At the HSE06 level, neutral copper in an interstitial position in SrZn2F6 [C2/m, no. 12] (36-atom cell) shows a calculated widest gap in the density of states around E_F of 3.139 eV and a calculated occupied-unoccupied gap of 0.000 eV.
According to optB88-vdW, K substituting for Rb in Rb2PdH4 [I4/mmm] (1 in 8) has a calculated widest gap in the density of states around E_F of 2.661 eV and a calculated occupied-unoccupied gap of 2.661 eV.
According to HSE06, P substituting for Cu in delafossite CuGaO2 [R-3m] (14.3% P) has a calculated widest gap in the density of states around E_F of 0.886 eV, a calculated occupied-unoccupied gap of 0.886 eV, a total magnetic moment per cell of 2 μ_B and a largest local magnetic moment (spin contribution) of 0.475 μ_B. When undoped CuGaO2 (R-3m) is measured, the band gap is 2.55 eV (powder, optical absorption).
According to r²SCAN+D3(BJ)-ATM, a vanadium atom occupying a titanium lattice site in Li2Ag2TiS4 [I-42m, no. 121] (1 in 4) has a calculated widest gap in the density of states around E_F of 0.450 eV and a calculated occupied-unoccupied gap of 0.450 eV.
According to PBEsol+D3(BJ), zinc-blende InP has a calculated widest gap in the density of states around E_F of 0.499 eV and a calculated occupied-unoccupied gap of 0.499 eV. Experimentally, it has a band gap of 1.35 eV (sphalerite, at Γ).
At the HISS level, a cobalt atom occupying a palladium lattice site in a sheet of PdF4 (1 in 4) shows a calculated widest gap in the density of states around E_F of 1.584 eV, a calculated occupied-unoccupied gap of 1.584 eV, a total magnetic moment per cell of 3 μ_B and a largest local magnetic moment (spin contribution) of 2.384 μ_B.
At the PBEsol level, Al substituting for Cu in delafossite ScCuO2 [R-3m] (1 in 7) (remark: doubtful) shows a calculated widest gap in the density of states around E_F of 0.885 eV. As measured, undoped ScCuO2 (3-layer polytype, R-3m) has an optical gap of 3.88 eV (powder, UV-vis absorption spectra).
According to r2SCAN, a tin atom occupying an aluminum lattice site (next to 2 P and 2 Sb) in Al3PAsSb [C222_1, no. 20] (1 in 12) has a calculated widest gap in the density of states around E_F of 1.158 eV and a calculated occupied-unoccupied gap of 0.000 eV.
At the DD-RSH-CAM level, an antimony atom occupying a zinc lattice site (site 1 of 2) in CdZn3S4 [P-4m2, no. 115] (1 in 12) (remark: doubtful) shows a calculated widest gap in the density of states around E_F of 1.229 eV. In the lab, Cd0.25Zn0.75S (alloy, P63mc) shows a band gap of 3.2 eV (film, optical absorption).
According to revPBE0, ScPoBr [Pmmn, no. 59] has a calculated widest gap in the density of states around E_F of 1.458 eV and a calculated occupied-unoccupied gap of 1.458 eV.
According to HISS, Sb substituting for Mg in RbMgCl3 [Pm-3m] (1 in 7) (remark: doubtful: the run may have ended in a false, metastable or unconverged electronic or spin state) has a calculated widest gap in the density of states around E_F of 4.080 eV, a calculated occupied-unoccupied gap of 0.000 eV and a largest local magnetic moment (spin contribution) of 0.458 μ_B.
According to HSE06, Ba substituting for Rb in RbCaH2F [P4/mmm] (1 in 6) has a calculated widest gap in the density of states around E_F of 3.935 eV and a calculated occupied-unoccupied gap of 0.000 eV.
According to HISS, a cadmium atom occupying a magnesium lattice site in geikielite (MgTiO3) (1 in 8) has a calculated widest gap in the density of states around E_F of 5.904 eV and a calculated occupied-unoccupied gap of 5.904 eV. When undoped MgTiO3 (geikielite, R-3) is measured, the band gap is 3.7 eV.
At the PBEsol level, a tellurium atom occupying a sulfur lattice site (next to 2 Hg, 1 Mg and 1 Zn) in Mg2Hg2ZnS5 [Cm, no. 8] (1 in 15) shows a calculated widest gap in the density of states around E_F of 0.937 eV and a calculated occupied-unoccupied gap of 0.937 eV.
At the HSE06 level, Cs2ZnP2Se6 [P-1, no. 2] shows a calculated widest gap in the density of states around E_F of 2.943 eV and a calculated occupied-unoccupied gap of 2.943 eV.
At the PBEsol level, Mg2CuTeO6 [P1, no. 1] (remark: doubtful) shows a calculated widest gap in the density of states around E_F of 0.605 eV.